Calculated properties

When rhombohedral In7N2P5 in R3m is calculated with HISS, the calculated band gap E_g is 0.00 eV.
We ran HSE12s on trigonal Ge3C in P-3m1 (in the Si3C lattice) and found that its calculated band gap E_g is 0.00 eV.
When monoclinic CdPb3Se4 in C2/m is calculated with HSE06, the calculated band gap E_g is 1.21 eV.
We ran r²SCAN+D4 on rhombohedral silver gallium ditelluride (AgGaTe2) in R-3m (in the InGaTe2 lattice) and found that its calculated band gap E_g is 0.00 eV. In the lab, unstrained AgGaTe2 (I-42d) shows a band gap of 1.15 eV.